Computed values

orthorhombic Ge2CO6 (C222, orthorhombic), in the Si2CO6 lattice by GGA-PBEsol -> electron effective mass 0.52 m₀
Mg6S4SeTe (P3m1) by PET-MAD-S 1.6 (machine-learned potential) -> lowest optical phonon frequency at Γ (imaginary shown as negative) 32.86 1/cm
tetragonal TiMnCu2S4 (I-42m, tetragonal) by GGA-PBEsol (remark: not the ground state; doubtful) -> hole effective mass m_h* harmonically averaged over directions 0.508 m₀
1T-HfSe2 by DFT-LDA (remark: doubtful: the gap is so narrow that the bands may be crossed or inverted) -> calculated lowest direct band-gap energy E_dir 1.179 eV; vs expt.: smallest direct gap = 2.02 eV (1T, reflectivity)